Computed values

PdCuSn6 in P-1 / HSE06 / calculated band gap 0.00 eV
Mg4Nb2O9 in P63/m / MACE-MPA-0+D3(BJ) (machine-learned potential) / atomic volume 11.3 Å³ per atom; vs experiment: Mg4Nb2O9 (P-3c1): volume = 10.79 Å³/atom (diffraction)
ZrCo3Ge2Si2 in Pm / PBEsol / a 4.826 Å / length of lattice vector b 3.753 Å / c-axis length 5.993 Å / density 7.250 g cm⁻³ / average nearest-neighbor distance 2.363 Å / conventional unit-cell parameter β 97.90 deg
Y₃AlN in Pm-3m / N12 / bulk modulus 97 GPa